Calculated properties

PW91 gives GaCuCoSb in Pmc21, no. 26 (biaxial ε∥ = +1%, (001) plane) a N(E) within ~0.2 eV of EF of 0.348 states/eV per atom.

r2SCAN meta-GGA predicts that Li2FeCrF7 in Imm2 has a computed E_CBM − E_VBM over the mesh k-points only (may exceed the true Eg, taken as 0 if below 0.1 eV) of 0.51 eV.

PET-OMat-S+D3(BJ) (machine-learned potential) gives a 2D sheet of PtZrS4 (uniaxial strain of +1.6% parallel to the shortest primitive vector, no Poisson relaxation) a strain-induced change in total energy of 2.369 meV/atom and a uniaxial membrane stress (negative in compression) of 1.353 N/m.

revPBE gives zinc-blende GaSb in F-43m, no. 216 (biaxial ε∥ = +2.4%, (110) plane) a strain-induced change in total energy of 8.908 meV/atom.

DFT (PBEsol) predicts that a sheet of VSe2 (remark: without LO-TO splitting) has a highest-frequency Γ mode without LO–TO splitting of 351 cm⁻¹.

SCAN predicts that B2 RuZr has a volume per atom of 17 Å^3/atom. As measured, it has a volume of 17.16 Å³/atom (diffraction).

PET-OMat-S+D3(BJ) (machine-learned potential) predicts that Li3InN2 in I41/amd has a lowest zone-centre optic mode frequency (negative when imaginary) of -236.6 cm⁻¹.

rev-vdW-DF2 gives W3NbS2Se6 in Pm, no. 6 a N(E) within ~0.4 eV of EF of 0.263 states/eV per atom.

PBE0@PBE gives AlGa2Y3N6 in Cm, no. 8 a computed band gap Eg of 3.5 eV.

PET-OMat-S (machine-learned potential) gives Ni3RuSi8 in C2/m, no. 12 a volume per atom of 14 Å^3/atom.

HSE06 hybrid DFT gives LaAgOS in P3m1 (at 1.5 GPa) a computed band gap Eg of 1.1 eV.

PET-MAD-S 1.6 (machine-learned potential) gives ordered In0.875Ga0.125P0.5As0.5 in Pmm2, no. 25 a volume per atom of 26 Å^3/atom.

MACE-MPA-0 (machine-learned potential) predicts that MoZrTi2S8 in C2/m, no. 12 has a polycrystalline shear modulus in the Voigt-Reuss-Hill approximation of 23.89 GPa and a Hill-averaged Young's modulus of 61.20 GPa.

r2SCAN meta-GGA predicts that ordered Ga0.5Al0.5N in P3m1, no. 156 has a volume per atom of 11 Å^3/atom.

PBE+D3(BJ) predicts that ZrSSe in P3m1, no. 156 has a ρ of 4.851 g/cm³, a ⟨dNN⟩ of 2.598 Å, a cell parameter a of 3.685 Å, a c lattice constant of 5.887 Å and a mean bond length between the Zr site and its 6 nearest neighbours of 2.622 Å.

DFT (PBEsol) gives TaSiGe2 in P-4m2 a computed band gap Eg of 0.0 eV.